We ran r2SCAN+D3(BJ) on a 2D form of monoclinic aluminum monoselenide [C2/m] (1L nanosheet) and found that its cleavage energy is 0.2 J/m2. We ran r²SCAN on Ga substituting for Cd in antiperovskite Ni3CdC [Pm-3m] (1 in 8) (remark: doubtful) and found that its DOS near EF (about ±0.4 eV) is 0.585 states/eV per atom. We ran DFT-LDA on the (100) surface of Mg3NP [Pnma] (5.9 Å film) (remark: doubtful: it includes the strain energy of another functional's geometry) and found that its surface energy per unit area is 1.3 J/m2. We ran GGA-PBE on chalcopyrite magnesium silicon nitride and found that its calculated widest band gap in the vicinity of the Fermi level is 3.440 eV and its calculated gap between the highest occupied and lowest unoccupied levels is 3.440 eV. In the lab, MgSiN2 (wurtzite-type superstructure, orthorhombic, Pna21) shows a band gap of 5.6 eV (powder, X-ray absorption and emission spectroscopy). We ran SevenNet-l3i5+D3(BJ) (machine-learned potential) on the (0 1 0) surface plane of monoclinic Mg2HgZnSe4 [Cm] (8.4 Å slab) and found that its surface energy per unit area is 0.5 J/m2. When an Al-on-Ge substitution (site 4 of 4) in orthorhombic ordered Si0.125Ge0.875 [Cmm2] ((110)-oriented, in-plane biaxial strain of -1%, 1 of 28 sites doped) is calculated with PET-OMat-S (machine-learned potential), the substitution energy is 0.3 eV. When the (11-20) surface of Pt2NiCuAl5 [P3m1] (6.1 Å film) is calculated with r²SCAN, the calculated band gap Eg is 0.0 eV. When a neutral vacant Hf site (site 3 of 4) in orthorhombic MgHf2Zr [Pmm2] (calculated in a cell of 24 atoms) is calculated with GGA-PBEsol, the mean outward relaxation of the nearest neighbours around the defect is -0.018 angstrom and the maximum host-atom displacement is 0.090 angstrom. When a Mg-on-Ag substitution in delafossite silver indium oxide (1 of 7 replaced) is calculated with PET-MAD-S 1.6 (machine-learned potential), the substitution energy is -2.3 eV. When the (1 0 0) surface plane of orthorhombic TiMo [Cmmm] (4.8 Å slab) is calculated with DFT-LDA, the electron work function is 3.2 eV. When a Cd-on-Sn substitution in hexagonal AgCu2Sn [P-6m2] (1 of 8 replaced) is calculated with r²SCAN, the DOS near EF (about ±0.4 eV) is 0.375 states/eV per atom. When beta-lutetium pyrosilicate is calculated with GGA-PBEsol, the volume is 13 Å^3/atom. Experimentally, it has a volume of 12.51 Å³/atom (293 K, diffraction). We ran AM05 on the (1 0 1) surface plane of tetragonal TaP4 [P4/mmm] (10.8 Å slab) and found that its DOS near EF (about ±0.2 eV) is 0.441 states/eV per atom. We ran rev-vdW-DF2 on a 2D form of hexagonal boron nitride [P-6m2] (1L nanosheet) and found that its calculated lowest direct bandgap is 4.730 eV. Experimentally, BN (hexagonal layered, P63/mmc) has a smallest direct gap of 6.36 eV (film, 300 K, photocurrent excitation spectroscopy). We ran DFT-LDA on the (0 1 0) surface plane of orthorhombic ordered Zr0.25Ti0.75O2 [Cmmm] (9.8 Å slab) and found that its surface energy per unit area is 1.1 J/m2. We ran GGA-PBE on a Ta-on-Hf substitution in monoclinic hafnium oxide [P2_1/c] (x_Ta = 12.5%) (remark: doubtful) and found that its highest spin magnetic moment among all atomic sites is 0.559 μB. We ran RPBE on YGaScInN4 [Pmm2] (remark: doubtful: it includes the strain energy of another functional's geometry) and found that its E_form is -0.6 eV/atom. We ran GGA-PBEsol on rhombohedral SnPbZrTiO6 [R3m] (remark: doubtful: the cell and its end members may not have kept one structure) and found that its alloy formation enthalpy from the R3m parent compounds Pb2ZrTiO6 and Sn2ZrTiO6 is 4.230 meV per atom. When the (1 1 0) surface plane of cubic boron phosphide (4.8 Å slab) is calculated with SevenNet-0 (machine-learned potential), the surface energy per unit area is 1.4 J/m2. We ran WC on zinc-blende gallium antimonide [F-43m] and found that its volume is 29 Å^3/atom. When tetragonal silver gallium telluride [I-42d] is calculated with HSE06@PBE, the calculated band gap Eg is 1.2 eV. Experimentally, it has a band gap of 1.32 eV (chalcopyrite, direct). When a C-on-N substitution (next to 4 Al) in trigonal GaAl2N3 [P3m1] (1 of 12 replaced) is calculated with GGA-PBEsol, the lattice constant a is 3.136 angstrom, the c-axis lattice parameter is 7.710 angstrom, the average distance from the dopant site to its 4 nearest neighbors is 1.960 angstrom and the ΔV_atom/V_atom is 1.502 %. We ran MACE-MPA-0 (machine-learned potential) on hexagonal Hf3Rh3SiGe2 [P-6] and found that its bulk modulus is 181 GPa. When a sheet of Nb2S2TeSe is calculated with GGA-PBEsol, the ΔE_mix vs. isostructural 2D NbSSe and 2D NbSTe is 5.117 meV per atom.